According to PBEsol, AgCuGa2Se4 [I-4] (under 3 GPa pressure) has an a of 5.664 Å, a cell length c of 11.04 Å, a mass density of 5.876 g/cm^3, a mean nearest-neighbour distance of 2.401 Å, a shortest Ag–neighbor distance in the first coordination shell of 2.540 Å and a largest Ag–ligand distance in the first coordination shell of 2.540 Å. At the GFN1-xTB (tight binding) level, SnSi4C5 [R3m] shows a direction-averaged hole mass m_h (harmonic mean) of 1.529 m_0. According to PBE, Ba2NbO6Zr [P4/mmm] (initially P4mm) has a volume of 15 Å^3/atom. At the PBE level, orthorhombic BaF2 [Pnma] shows an electron effective mass m* of 0.78 m_0. At the SCAN level, AlN5Sc3Y [Cm] (biaxial ε_∥ = -1%, (010) plane) shows a total energy per atom referenced to zero strain of 2.758 meV/atom and a mean in-plane stress σ_∥ (positive = tensile) of -3.974 GPa. According to PBE, N3Sc2Y [P-3m1] (remark: doubtful) has a modulus of rigidity (Hill average) of 137.1 GPa, a polycrystalline Young's modulus (Hill) of 328.7 GPa, an elastic modulus C11 of 364.0 GPa, an elastic modulus C12 of 93.19 GPa, an elastic modulus C13 of 84.41 GPa and an elastic modulus C33 of 382.6 GPa. According to PBEsol, Al2InO6Sc [P-3m1] has an ε_s of 13. At the AM05 level, wurtzite AlSb [P63mc] shows a calculated minimum direct band gap of 1.043 eV. When AlSb (F-43m) is measured, the smallest direct gap is 2.39 eV (extrapolated to 0 K). At the r2SCAN+D3(BJ) level, O4Sn3Zn [I4mm] shows an electron effective mass m* of 0.33 m_0. According to HSE06, alumotantite (AlO4Ta) (biaxial ε_∥ = -0.5%, (001) plane) has a calculated minimum direct band gap of 4.960 eV. At the MACE-MPA-0 (machine-learned potential) level, cubic double perovskite O6Pb2SbSc shows a volume of 14 Å^3/atom. At the PBE level, Ba3S6W [Fm-3m] shows a volume of 29 Å^3/atom. At the PET-OMAD-S (machine-learned potential) level, ordered InP0.25As0.75 [P-43m] (+1.6% axial strain along [111] at fixed cross-section) (remark: without LO-TO splitting) shows a highest Γ-point phonon frequency of 289 cm^-1. At the PET-MAD-S 1.6 (machine-learned potential) level, CCd2Rb4S2 [P4/mmm] shows a lowest optical phonon frequency at Γ (imaginary shown as negative) of -59.50 cm^-1. At the PBEsol level, N4Nb2TaTi [P3m1] (biaxial ε_∥ = -3%, (0001) plane) shows a volume of 10 Å^3/atom. According to rVV10+U, BaO6PbSrZr [Pmmm] has a lowest optical phonon frequency at Γ (imaginary shown as negative) of -139.9 cm^-1. According to r2SCAN, Si3GeSn2 [Imm2] (+2% biaxial strain in the (001) plane) (remark: doubtful) has a density of states N(E) averaged over approximately E_F ± 0.2 eV of 0.034 states/eV per atom. At the PBE+U level, K2FeAs2O7 [P-421m] shows a magnetization M of 0.0 Bohr magnetons per atom. According to PET-OMat-S (machine-learned potential), NbW2C3 [P63/mmc] has a volume of 13 Å^3/atom. At the MACE-MPA-0+D3(BJ) (machine-learned potential) level, ordered Sn0.5Ge0.5S2 [P-421m] shows a lowest optical phonon frequency at Γ (imaginary shown as negative) of -80.30 cm^-1. According to PBEsol, ordered In0.5Sc0.5B2N3 [P3m1] has a volume of 8 Å^3/atom. According to LDA+U, alpha-PbO2-type O2Ti has a volume of 10 Å^3/atom. As measured, O2Ti (P42/mnm) has a volume of 10.41 Å³/atom (diffraction). At the HSE06 level, BaMnO3 [R3m] (+4.5% biaxial strain in the (0001) plane, other dimensions held) shows a largest local spin magnetic moment μ_spin of 3.010 μB. Measurements on unstrained BaMnO3 (hexagonal, P63/mmc) find an ordered moment of 3 μB (for Mn, 1.8 K). At the rev-vdW-DF2 level, SnTe [Pnma] shows a structural energy difference relative to the Cmcm form of -3.80 meV/atom.